| compound | symmetry | case | observed | theory | remark | result |
|---|---|---|---|---|---|---|
| Ag2AlF5 | P4/mmm | - | - | DFT-PBEsol | - | electron effective mass 0.48 m_e |
| B2 ScAg | Pm-3m | (110) surface, 7.3 Å film | - | DFT-PBEsol | - | density of states within about 0.2 eV of the Fermi level 1.240 states/eV per atom |
| BeZn3S3Se | #156 | (11-20) slab, 9.4 Å thick layer | - | HSE03 | - | ionization potential 6.28 eV |
| MgSnN2 (magnesium tin nitride) | #160 | (11-20) slab, 6.7 Å thick layer | - | MACE-MPA-0 (machine-learned potential) | - | surface energy 1.36 J/m2 |
| CuO (copper(II) oxide) | #131 | (101) slab, 5.0 Å thick layer | CuO (C2/c): work function 5.34 eV (photoemission) | DFT-PBEsol | - | work function 5.61 eV |
| ZrTiSe4 | - | sheet | - | DFT-PBE | doubtful: the average over energy may be far from the value at the Fermi level itself, and can even change the other way | density of states within about 0.4 eV of the Fermi level 0.192 states/eV per atom |
| trirutile iron tellurate | - | - | a = 4.606, c = 9.092 Å (diffraction) | DFT-PBE | not the ground state | lattice constant a 4.675 Å; lattice constant c 8.963 Å; density 5.684 g/cm³; mean distance to the nearest neighbour 1.912 Å; shortest distance between two atoms 1.885 Å |
| Mg6SeTe5 | #156 | - | - | PBE+D3(BJ) | doubtful: it includes the strain energy of another functional's geometry | formation energy -0.82 eV/atom |
| RuCoAl2 | #123 | neutral Al_Ru, 32-atom supercell, referenced to the pure elements | - | DFT (r2SCAN) | - | formation energy 0.55 eV |
| CrB-type niobium monoboride | - | - | - | r²SCAN+SOC | - | density of states within about 0.4 eV of the Fermi level 0.220 states/eV per atom |
| BiSbS3 | Cm | - | - | PET-OMat-S (machine-learned potential) | doubtful: it includes the strain energy of another functional's geometry | formation energy -0.22 eV/atom |
| ordered InAl0.5Ga0.5S3 | #146 | neutral Ga_In (site 1 of 2), 30-atom supercell, referenced to the pure elements | - | DFT-PBEsol | doubtful: it includes the strain energy of another functional's geometry | formation energy 0.21 eV |